Calculated properties

With r²SCAN, we obtain for Ge3Ni5 [Cmmm] a volume of 11.7 Å3/atom. With r²SCAN, we obtain for HfTa4W [C2/m] a volume of 18.2 Å3/atom. Calculations on BaPtSn [C2/m] with r²SCAN yield a volume of 29.3 Å3/atom. With r²SCAN, we obtain for OSc3Y [P2_1/c] a volume of 20.7 Å3/atom. Calculations on AuF8Rb5 [I-4] with r²SCAN yield a volume of 20.4 Å3/atom. Calculations on Cr(SH)S [Pnma] with r²SCAN yield a volume of 15.2 Å3/atom. With r²SCAN, we obtain for KNa3Ag2P2 [Pm] a volume of 23.3 Å3/atom. Experimentally, VO(SO4)·5H2O (Pmn21) has a volume of 9.50 Å³/atom (diffraction). Calculations on orthorhombic VO(SO4)·5H2O with r²SCAN+U+rVV10 yield a volume of 9.0 Å3/atom. Calculations on Nb2NiS5 [Cmcm] with r²SCAN+rVV10 yield a volume of 19.7 Å3/atom. Calculations on PrZn2 [Imma] with r²SCAN yield a volume of 21.5 Å3/atom. With r²SCAN, we obtain for BaCuGaGe2 [I-4m2] a volume of 21.1 Å3/atom. Calculations on Br9NaRb3V2 [C2/m] with r²SCAN+U+rVV10 yield a volume of 30.1 Å3/atom.